Calculated properties

We ran HSEsol on BaH2 in Fm-3m, cubic and found that its volume is 20.4 Å^3/atom. Experiment gives BaH2 (Pnma) a volume of 18.54 Å³/atom (diffraction).
We ran r2SCAN on BaSc8SnSb4Te5 in P2/m, monoclinic and found that its shear modulus μ is 27 GPa and its modulus of elasticity is 69 GPa.
When the (11-20) Sc3HfOs8 surface in P3m1, trigonal is calculated with r2SCAN, the E_vac − E_F is 4.36 eV.
When Sc4Ru4Ga in I4mm, tetragonal is calculated with r2SCAN, the volume is 16.2 Å^3/atom.
When the (110) full-Heusler LiIrGa2 surface is calculated with r2SCAN (remark: on (110), nearest to Ir), the r2SCAN activation energy for H2 dissociation from the gas phase is 0.14 eV and the energy of dissociatively adsorbed H2 with adjacent fragments, using the r²SCAN functional is -0.59 eV.
We ran r²SCAN+rVV10 on YBi2Te4 in R-3m, rhombohedral and found that its calculated bandgap energy is 0.00 eV.
We ran r2SCAN on NaSr4SnSe3S in Pmmn, orthorhombic and found that its ρ is 4.17 g/cm^3, its energy relative to the most stable decomposition products is 40 meV per atom and its cohesive energy (E_coh) is 4.14 eV atom⁻¹.
We ran RPA, on RPBE's structures on the (110) Pt3Ag surface in Cmmm, orthorhombic and found that its RPA adsorption energy of CO is -1.58 eV.
We ran r2SCAN on La2AlRhO6 in Pmc21, orthorhombic and found that its ΔE_f is -2.98 eV atom⁻¹.
We ran HSE06 on Er2Pd2O7 pyrochlore (remark: 4f levels left out) and found that its calculated bandgap energy is 2.73 eV.
When the (100) RhPtSb surface in Pnma, orthorhombic is calculated with r2SCAN, the E_surf is 1.18 J/m^2.
When the (001) Sb16Se21S3 surface in P-1, triclinic is calculated with the study of adsorption in HSE06 (starting from r²SCAN+rVV10's structures) (remark: on one of two sides that nearly tie; at this coverage), the energy of hydrogen adsorption with the Heyd–Scuseria–Ernzerhof (HSE06) functional is 0.99 eV.
We ran r2SCAN on Ir16Ge19B in P1, triclinic and found that its calculated bandgap energy is 0.00 eV.
When the (11-1) Cu2MoO4 surface in C2/c, monoclinic (on: cation) is calculated with r²SCAN+U, the cation-site CO adsorption energy is -0.68 eV, the cation-site H2O adsorption energy is -0.58 eV and the adsorption energy difference (CO minus H2O) at a metal or metalloid cation site is -0.10 eV.
When the (110) Fe3Pt surface in Pm-3n, cubic is calculated with r2SCAN, the E_vac − E_F is 3.82 eV.
We ran r2SCAN on the (001) Sr4HfTi3O12 surface in I41/a, tetragonal and found that its E_surf is 1.25 J/m^2.
When KNa11Rh6F36 in P321, trigonal is calculated with HSE06, the calculated bandgap energy is 2.21 eV.
We ran r²SCAN+rVV10 on an Ag interstitial defect (Ag_i) in Mg4Cd10SiTe16 in I-42m, tetragonal and found that its excess volume of the cell with one added Ag atom over the pristine cell is 31.2 Å³.
When Rb4MgCl6 in R-3c is calculated with r²SCAN+rVV10, the shear modulus μ is 12 GPa and the modulus of elasticity is 30 GPa.
When Sr5Cu6O8 in Im-3m, cubic is calculated with r2SCAN, the shear modulus μ is 45 GPa and the modulus of elasticity is 118 GPa.
We ran PBEsol on TaNiB2 in Cmcm, orthorhombic and found that its ρ is 11.63 g/cm^3, its energy relative to the most stable decomposition products is 40 meV per atom and its D(E_F) is 0.59 per eV per atom. In the lab, TaNiB2 (phase not stated) shows a density of 10.1 g/cm³.
We ran r²SCAN+rVV10 on the (001) Bi2MgTe4 surface in C2/m, monoclinic and found that its E_surf is 0.39 J/m^2.
When NiSc7I12 in R-3 is calculated with r²SCAN+rVV10, the ΔE_f is -1.27 eV atom⁻¹.
We ran r2SCAN on Ti6O11 in C2/m, monoclinic (face: (0 0 1)) and found that its weighted surface energy γ̄ (Wulff shape) is 0.87 J/m^2, its largest {hkl} Wulff area fraction is 34 %, its flatness of the minimum-surface-energy crystal shape is 1.06, its elongation of the equilibrium morphology is 1.25, its sphericity of the Wulff shape is 0.88 and its E_f of a 5 nm nanoparticle is -3.190 eV atom⁻¹.